{"compound": "trigonal AlGaS2Se", "space_group": "P-3m1", "method": "optB86b-vdW", "magnetic moment [μB/atom]": 0.00}
{"compound": "ScF3", "space_group": "Pnma", "method": "DD-r2SCANH", "DD-r²SCANH Eg(min. direct) − Eg(fundamental) [eV]": 0.05}
{"compound": "cubic Au3Ga4Zn3", "space_group": "Im-3m", "system": "(110) surface plane, another cut", "method": "r2SCAN+rVV10", "specific surface energy [J/m^2]": 1.22}
{"compound": "monoclinic InPd2Sr2", "space_group": "C2/c", "system": "(11-1) surface plane", "method": "r2SCAN meta-GGA", "specific surface energy [J/m^2]": 0.77}
{"compound": "defect chalcopyrite Al2CdSe4", "method": "DD-RSH-CAM with spin-orbit coupling", "calculated VBM–CBM gap [eV]": 3.58, "measured": "band gap = 3.07 eV (single crystal, 85 K, transmittance and reflectance)"}
{"compound": "monoclinic B2Cs2Nb2O9", "space_group": "Cm", "method": "HSE06 hybrid DFT", "calculated minimum direct band gap [eV]": 5.13}
{"compound": "cubic Br3CsSr", "method": "r2SCAN+rVV10", "average volume per atom [Å^3/atom]": 41.3}
{"compound": "RhSn", "space_group": "P213", "system": "(100) surface", "method": "r2SCAN meta-GGA", "E_vac − EF [eV]": 4.44}